Simulation summary

DFT (r2SCAN) run on Ce4PdPtN4 in Cmmm finished: DOS near EF (about ±0.2 eV) = 1.435 states/eV per atom
LDA (VWN) run on NiSe2 in P63/mmc finished: DOS near EF (about ±0.2 eV) = 0.574 states/eV per atom
DFT (r2SCAN) run on C5Nb2Ta2Ti in R3m, P = 4 GPa finished: DOS near EF (about ±0.2 eV) = 0.293 states/eV per atom
vdW-DF-cx run on CoNi2Se4 in C2/m finished: DOS near EF (about ±0.2 eV) = 0.656 states/eV per atom
hybrid DFT (HSE06) run on Ag2Al3Cu in P4/mmm, at the lattice parameters of Rh2CuAl3 finished: DOS near EF (about ±0.2 eV) = 0.236 states/eV per atom
v2-sregTM run on URuGa5 in P4/mmm (remark: not the ground state; doubtful: the run may have ended in a false, metastable or unconverged electronic or spin state) finished: DOS near EF (about ±0.2 eV) = 0.747 states/eV per atom, spin polarisation of the electronic states near the Fermi level = 27.15 %, maximum local spin moment = 1.806 Bohr magnetons
DFT (PBEsol) run on Al4NiRh2 in R-3m finished: DOS near EF (about ±0.2 eV) = 0.295 states/eV per atom
DFT (r2SCAN) run on Ge3Ta5Ti in R3, under biaxial strain of -0.8% in the (0001) plane finished: DOS near EF (about ±0.2 eV) = 0.416 states/eV per atom, strain energy = 1.092 meV atom⁻¹, mean in-plane stress (negative in compression) = -1.326 GPa
DFT-LDA run on Co3Hf in Pm-3m finished: DOS near EF (about ±0.2 eV) = 1.527 states/eV per atom, Fermi-surface average of vF = 2.314 10⁵ m/s, spin polarisation of the electronic states near the Fermi level = -22.03 %, maximum local spin moment = 0.366 Bohr magnetons
DFT (PBEsol) run on C15 Co2Nb in Fd-3m finished: DOS near EF (about ±0.2 eV) = 1.577 states/eV per atom
DFT (PBEsol) run on LaFeO3 (lanthanum ferrite) in R-3c finished: DOS near EF (about ±0.2 eV) = 0.556 states/eV per atom, spin polarisation of the electronic states near the Fermi level = -62.95 %, maximum local spin moment = 2.577 Bohr magnetons [expt.: LaFeO3 (orthorhombic perovskite, Pnma): ordered moment 4.6 μB (for Fe)]
HSE03 run on AlFe2Rh2SiTi2 in P-4m2 finished: DOS near EF (about ±0.2 eV) = 0.189 states/eV per atom, spin polarisation of the electronic states near the Fermi level = 99.73 %, maximum local spin moment = 1.178 Bohr magnetons
DFT (r2SCAN) run on CNi2 in P42/mnm finished: DOS near EF (about ±0.2 eV) = 0.350 states/eV per atom
hybrid DFT (HSE06) run on AgAlPtTi in I-4m2, at the lattice parameters of TiCoPtAl finished: DOS near EF (about ±0.2 eV) = 0.171 states/eV per atom, Fermi-surface average of vF = 2.914 10⁵ m/s
BLYP run on Fe3Ga2Ti in P4/mmm finished: DOS near EF (about ±0.2 eV) = 0.786 states/eV per atom, spin polarisation of the electronic states near the Fermi level = -53.66 %, maximum local spin moment = 1.200 Bohr magnetons
DFT (PBEsol) run on Nb8Re in I4/mmm, P = 12 GPa finished: DOS near EF (about ±0.2 eV) = 1.004 states/eV per atom